| formula | space group | case | lab value | theory | result |
|---|---|---|---|---|---|
| SiP | R3m | - | SiP (Cmc21): band gap 1.71 eV | v2-sregTM | calculated smallest direct gap 2.104 eV |
| cubic WMnMoAl | F-43m, #216 | - | - | DFT (LDA) | magnetic moment 0.37 μB/atom |
| Sr2IrH5 | I4mm | - | - | PBEsol+D3(BJ) | lowest optical phonon at the zone centre (negative if imaginary) 121.2 cm⁻¹ |
| alpha-boron | - | at 7.5 GPa | B (phase not stated) at ambient pressure: bulk modulus 182 GPa | PET-OMAD-S (machine-learned potential) | bulk modulus 216 GPa |